DFT results

A (001) slab of aluminum phosphate (AlPO4) (space group P21) (4.5 Å film) was studied in HSE06, where its electron affinity equals 2.29 eV.
the Ba3P4(010) surface (space group Fdd2) (4.6 Å film) was studied in PBE+D4, where its electron affinity equals 1.65 eV.
The (111) surface of diamond cubic Si (space group Fd-3m) (12.6 Å film, hydrogen-capped) was studied in SCAN, where its electron affinity equals 3.71 eV.
Within PBE+D4, a (001) slab of aluminum nitride (AlN) (space group Fm-3m) (16.2 Å film) is found to have an electron affinity of 1.25 eV. In the lab, AlN (wurtzite, P63mc) shows an electron affinity of 1.9 eV (298 K).
A 2D sheet of WSSe (space group P-3m1) (2 layers) was studied in rev-vdW-DF2, where its electron affinity equals 3.66 eV.
Within PBEsol, the wurtzite cadmium telluride(10-10) surface (space group P63mc) (11.9 Å film) is found to have an electron affinity of 4.04 eV. In the lab, CdTe (F-43m) shows an electron affinity of 4.5 eV (300 K).
The (11-20) surface of Ge3SSeTe (space group P3m1) (9.9 Å film) was studied in PBE0@PBE, where its electron affinity equals 3.65 eV.
Within SCAN, the ZnHgSeTe(11-20) surface (space group P3m1) (10.8 Å film) is found to have an electron affinity of 4.53 eV.
the rock-salt sodium bromide(001) surface (8.9 Å film) was studied in PBEsol, where its electron affinity equals 2.13 eV. When NaBr (Fm-3m) is measured, the electron affinity is 0.4 eV (experimental parameter quoted from the review by Poole et al.).
A (110) slab of sellaite (magnesium fluoride) (13.1 Å film) was studied in LDA, where its electron affinity equals 3.42 eV.
Within LDA, an antimony atom occupying a germanium lattice site in a sheet of GeTiO3 (16.7% Sb) (remark: doubtful) is found to have an electron affinity of 3.71 eV.
A (010) slab of sodium sulfide (Na2S) (space group Pnma) (10.8 Å film) was studied in LDA, where its electron affinity equals 2.70 eV.
the PbSi9(11-20) surface (space group R3m) (5.9 Å film) was studied in PBE, where its electron affinity equals 3.99 eV.
Within LAK, a 2D sheet of boron phosphide (BP) (space group P-6m2) (1 layer) is found to have an electron affinity of 4.15 eV.
The (11-20) surface of hexagonal-diamond Ge (space group P63/mmc) (12.0 Å film, hydrogen-capped) was studied in HSE06, where its electron affinity equals 3.26 eV.
the Cd3S2Se(100) surface (space group Imm2) (8.4 Å film) was studied in r2SCAN, where its electron affinity equals 4.19 eV.
The (010) surface of Pb5S4Se (space group C2/m) (4.3 Å film) was studied in rSCAN, where its electron affinity equals 3.07 eV.
Within PBE+D3(BJ), a 2D sheet of 2H epsilon-gallium selenide (4 layers) is found to have an electron affinity of 4.08 eV. In the lab, GaSe (phase not stated) shows an electron affinity of 3.35 eV.
the AgLiCl2(110) surface (space group P4/mmm) (13.3 Å film) was studied in PBEsol, where its electron affinity equals 3.71 eV.
A 2D sheet of Sb2SeTe2 (space group R3m) (3 layers) was studied in PBE+D3(BJ) (remark: doubtful), where its electron affinity equals 4.08 eV.
the Al4BSb5(100) surface (space group Imm2) (8.4 Å film) was studied in PBE, where its electron affinity equals 4.29 eV.
Within r2SCAN, a sheet of TiGaCl6 (space group R3) (1 layer) is found to have an electron affinity of 5.42 eV.
Within HSE06@PBE, the (111) surface of Na2O (space group Fm-3m) (19.2 Å film) is found to have an electron affinity of 1.28 eV.
the bct carbon(101) surface (space group I4/mmm) (10.8 Å film, hydrogen-capped) was studied in LDA, where its electron affinity equals 1.11 eV.
Within r2SCAN, the Cd2AsCl(11-20) surface (space group P3m1) (6.6 Å film) is found to have an electron affinity of 4.13 eV.
Within r2SCAN, the NbNiO4(010) surface (space group P2/c) (10.9 Å film) is found to have an electron affinity of 7.91 eV.
A (0001) slab of ecandrewsite (zinc metatitanate) (9.2 Å film) was studied in WC, where its electron affinity equals 3.31 eV.
Within PBE, the orthorhombic lanthanum tantalate(010) surface (15.0 Å film) is found to have an electron affinity of 2.79 eV.
A 2D sheet of Mo2WS2Se4 (space group Cm) (2 layers) was studied in PBE+D3(BJ) (remark: doubtful), where its electron affinity equals 3.85 eV.
A 2D sheet of CdI2-type H2ZnO2 (4 layers) was studied in HSE06@PBE, where its electron affinity equals 1.11 eV.
Within r2SCAN, the Sc2MgGeO6(010) surface (space group P21/c) (10.6 Å film) is found to have an electron affinity of 3.04 eV.
Within rVV10, a 2D sheet of PbSiCTe (space group R3m) (1 layer) (remark: doubtful) is found to have an electron affinity of 3.99 eV.